Computed values

CuRh2Zn in I-4m2, on the lattice of IrRh2Zn / r²SCAN / calculated VBM–CBM gap 0.00 eV
Mg5HgO6 in P-3m1 / HSE / calculated VBM–CBM gap 2.66 eV
Nb2S5 in C2/m / HSE / calculated VBM–CBM gap 0.37 eV
Ta2NbSi2 in P4/mbm / MS-PBEl / calculated VBM–CBM gap 0.00 eV
WVC2 in Amm2 / SCAN / calculated VBM–CBM gap 0.00 eV
Ag2GeCdCl6 in R3 / DD-r²SCANH / calculated VBM–CBM gap 4.58 eV
AuCu in Pm-3m / HISS / calculated VBM–CBM gap 0.00 eV
AuRhSe2 in R-3m / GGA-PBEsol (remark: doubtful: the gap is so narrow that the bands may be crossed or inverted) / calculated VBM–CBM gap 0.07 eV
Mg2Zn3O5 in I4/mmm, +2% biaxial strain parallel to (001) / HSE / calculated VBM–CBM gap 3.28 eV; vs experiment: Zn0.6Mg0.4O (alloy, wurtzite, P63mc): optical gap 4.35 eV (film, 298 K, direct-gap plot, excitonic edge, barrier layer, optical transmittance)
LaTiBN in P4/nmm / HSE / calculated VBM–CBM gap 0.00 eV
Au2Ga2Se3S in Pm, at the lattice parameters of Au2Al2Se3S / DSH / calculated VBM–CBM gap 2.23 eV
HfPdGa in P-6m2 / HSE / calculated VBM–CBM gap 0.00 eV
lead(IV) fluoride (PbF4) in I4/mmm, +0.5% biaxial strain parallel to (001) / HSE06@PBE / calculated VBM–CBM gap 3.69 eV
Mg2Cd3S5 in I-4m2 / HSE12 / calculated VBM–CBM gap 3.25 eV
K2LiIrBr6 in P-3m1 / HSE / calculated VBM–CBM gap 3.04 eV
WPtGe in P4/nmm / HSE / calculated VBM–CBM gap 0.00 eV
ZrTa2W3 in P2/m / r²SCAN+SOC / calculated VBM–CBM gap 0.00 eV
Cu6SnSb in Fm-3m / GGA-PBEsol / calculated VBM–CBM gap 0.00 eV
HgZn5Te6 in P3m1 / GGA-PBEsol / calculated VBM–CBM gap 0.48 eV
dipotassium hexafluoronickelate (K2NiF6) in Fm-3m / HSE / calculated VBM–CBM gap 4.35 eV
TiSi4C5 in P3m1 / r²SCAN+SOC / calculated VBM–CBM gap 1.22 eV
KHClI in Pm, under 4 GPa / HSE / calculated VBM–CBM gap 4.64 eV
2H-zinc(II) sulfide, +1% biaxial strain parallel to (10-10) / DD-RSH-CAM / calculated VBM–CBM gap 3.87 eV; vs experiment: unstrained ZnS (2H, P63mc): band gap 3.91 eV (2 K, gap at Gamma)
CoPtSi2 in Pmn2_1 / vdW-DF-cx / calculated VBM–CBM gap 0.00 eV
MoPt2-type CrNi2 in Immm / r²SCAN+rVV10 / calculated VBM–CBM gap 0.00 eV
ScIr2Ga2 in I4/mmm / AM05+U / calculated VBM–CBM gap 0.00 eV
delafossite copper(I) gallium oxide in R-3m, biaxially strained by +1% in the (10-10) plane, cell otherwise fixed / evGW0@PBEsol / calculated VBM–CBM gap 2.20 eV; vs experiment: unstrained CuGaO2 (R-3m): band gap 2.55 eV (powder, optical absorption)
Sr2MgAlIn2 in Cm, +2.25% strain applied along the [010] axis / HSE / calculated VBM–CBM gap 0.00 eV
TaW2Nb in C2/m / HSE / calculated VBM–CBM gap 0.00 eV
Cd2Fe3Si in R-3m / HSE12s / calculated VBM–CBM gap 0.00 eV
MoN in P63/mmc, +2.4% biaxial strain in the (10-10) plane / optB88-vdW / calculated VBM–CBM gap 0.00 eV; vs experiment: unstrained MoN (P63mc): band gap 0 eV (a metal, no gap)
GaAlAs2 in Pmm2, on the lattice of GaAlP2 / r²SCAN / calculated VBM–CBM gap 1.50 eV